ScInAl, (11-20) film, about 14 Å thick, with Ga for the outermost Al by N12 -> WF 3.88 eV
Sn4CuPd (Fmmm, orthorhombic), neutral Pd-on-Cu antisite defect (PdCu), supercell size: 24 atoms by r²SCAN -> mean radial displacement of the defect's first coordination shell (positive outward) 0.026 angstrom, maximum atomic displacement in the host lattice 0.164 angstrom
magnesium boron nitride (P4/mmm, tetragonal), (110)-oriented surface, 6.5 Å thick by HSE06 -> specific surface energy 0.76 J m-2
Pt14VTa (P4/mmm, tetragonal) by r²SCAN -> a 5.542 angstrom, length of lattice vector c 7.932 angstrom
Hg2AuAg3O8 (P-1, triclinic) by r²SCAN -> mixing energy relative to Ag2HgO4 and Au2HgO4 in the I41/a structure -3.715 meV/atom
Hg2Ag3CuSi2Se4Te4 (C2, monoclinic) by PBEsol -> E_onset (α = 10 μm⁻¹) 1.340 eV, spectral reflectance at 589 nm 34.79 %, RI at 589 nm 3.252, imaginary refractive index (589 nm) 1.367, RI at 193 nm 1.688, imaginary refractive index (193 nm) 2.020
Al6FeGe2 (P-62m, hexagonal), (10-10)-oriented surface, 11.7 Å thick by PBEsol (remark: doubtful) -> WF 3.90 eV
TiAuIn2 (P4/mmm) by r²SCAN -> a 4.323 angstrom, length of lattice vector c 4.094 angstrom
KSrBr3 (Cmcm) by HSE06 -> a 4.464 angstrom, b lattice parameter 14.66 angstrom, length of lattice vector c 11.13 angstrom
ilmenite-type ZnSnO3 (R-3), V substituting for Zn, 12.5% V by DD-RSH-CAM -> theoretical widest gap in the density of states around EF 3.141 eV, theoretical highest occupied to lowest unoccupied eigenvalue gap 1.597 eV, total spin magnetic moment of the cell 3 μB, max. atomic spin moment ms 2.705 μB; vs observed: undoped ZnSnO3 (R-3): band gap = 3.7 eV (powder, optical absorption)
IrTaSr (P4/nmm, tetragonal), (100)-oriented surface, 6.8 Å thick by vdW-DF2 -> average DOS within approximately ±0.2 eV of the Fermi level 1.325 states/eV per atom
PbMnBr4 (P2/m), sheet, 3 layers by HISS -> max. atomic spin moment ms 4.717 μB
LaTaO4 (Cmc21), Se substituting for O (site 4 of 4), 6.25% Se by DSH -> theoretical widest gap in the density of states around EF 4.368 eV, theoretical highest occupied to lowest unoccupied eigenvalue gap 4.368 eV
IrSr2N2 (I4/mmm, tetragonal), (001)-oriented surface, 18.6 Å thick by HSE06 -> theoretical band gap Eg 0.00 eV
BiZr (P4/nmm, tetragonal), (001)-oriented surface, 6.3 Å thick by PBEsol -> average DOS within approximately ±0.2 eV of the Fermi level 0.746 states/eV per atom
NiCoB (Fdd2, orthorhombic) by r²SCAN -> average DOS within approximately ±0.4 eV of the Fermi level 0.796 states/eV per atom
K2Mg2Si2O7 (P-31m), neutral Mg vacancy, 39-atom cell by r²SCAN -> total spin magnetic moment of the cell 2 μB, max. atomic spin moment ms 0.220 μB
Pd3RhAs8 (R-3, rhombohedral), substitutional In on the Pd site (InPd), sublattice concentration 1/6 by MS0 -> average DOS within approximately ±0.4 eV of the Fermi level 0.321 states/eV per atom
FeCa2N2 (C2/m, monoclinic) by r²SCAN+rVV10 (remark: not the ground state; doubtful: the run may have ended in a false, metastable or unconverged electronic or spin state) -> average DOS within approximately ±0.4 eV of the Fermi level 0.239 states/eV per atom, spin polarization near the Fermi level -31.11 %, max. atomic spin moment ms 1.729 μB
ordered HfS1.5Se0.5 (P-3m1, trigonal) by HSEsol -> theoretical band gap Eg 1.44 eV
BeCsBr3 (Cmc2_1, orthorhombic), substitutional Te on the Br site (TeBr) (next to 2 Be), sublattice concentration 1/18 by r²SCAN -> a 7.542 angstrom, b lattice parameter 14.71 angstrom, length of lattice vector c 6.327 angstrom, average nearest-neighbor distance at the 2-coordinate dopant site 2.449 angstrom, relative change in mean atomic volume 3.334 %
SnZrScC (P-6m2, hexagonal), (11-20)-oriented surface, 5.0 Å thick by HSE03 -> theoretical band gap Eg 0.00 eV
ordered Cd0.5Hg0.5S (P3m1, trigonal), (11-20)-oriented surface, 4.1 Å thick by PET-OMat-S (machine-learned potential) -> specific surface energy 0.18 J m-2
Zn2Au2Ba3As4 (P-3m1, trigonal), substitutional Cd on the Au site (CdAu), sublattice concentration 1/6 by r²SCAN -> a 4.498 angstrom, length of lattice vector c 16.68 angstrom, average nearest-neighbor distance at the 3-coordinate dopant site 2.625 angstrom, relative change in mean atomic volume 0.904 %
Ga2CaSr2Ge2 (Immm, orthorhombic), (010)-oriented surface, 4.6 Å thick by r²SCAN+SOC (remark: doubtful: it includes the strain energy of another functional's geometry) -> specific surface energy 0.85 J m-2
Hf2Zn (I4/mmm), Ta substituting for Hf, 1 in 18 by AM05 (remark: doubtful: it includes the strain energy of another functional's geometry) -> energy of substitution 0.64 eV
Ag4Y3Mg (P4/mmm, tetragonal) by r²SCAN -> a 5.018 angstrom, length of lattice vector c 7.169 angstrom
Cd3Zn2S2Te3 (R3m), (11-20) surface, 6.4 Å film by HSE06 -> ionization potential (IP) 5.97 eV
Rb2SrSnTe4 (I-42m), (001) surface, 19.9 Å film by SCAN+rVV10 -> ionization potential (IP) 5.38 eV
Hf3C2Si (P63/mmc) by r²SCAN -> ΔHf -0.99 eV atom⁻¹
Sc4Y2AsS5 (P1, triclinic) by r²SCAN -> transverse elastic wave velocity in the polycrystal 3.642 km s⁻¹, Debye temperature (elastic) 448.5 K
InPd2Zr3 (P4/mmm, tetragonal), substitutional Ag on the In site (AgIn), sublattice concentration 1/4 by HISS (remark: doubtful: it relaxed to a cell whose proportions differ from the given one's by over 8%) -> average DOS within approximately ±0.4 eV of the Fermi level 0.703 states/eV per atom